First-principles data

As measured, MoB (I41/amd) has a formation enthalpy of -0.538 eV per atom (at 298 K). According to r2SCAN, β-MoB has an enthalpy of formation of -0.52 eV/atom.
According to the RPA on formation and cohesion (on r2SCAN's orbitals), Ta2MoTc [Fm-3m, cubic] has a RPA cohesive energy of 7.71 eV/atom and a RPA-calculated E_form of -0.356 eV/atom.
At the r2SCAN level, InSn3Te4 [P4/mmm, tetragonal] shows a bulk elastic modulus of 43 GPa.
Experimentally, CaMg3(CO3)4 (R32) has a formation enthalpy of -4529.6 kJ/mol (huntite, 298.15 K). At the r2SCAN level, CaMg3(CO3)4 [R32] shows an enthalpy of formation of -2.26 eV/atom.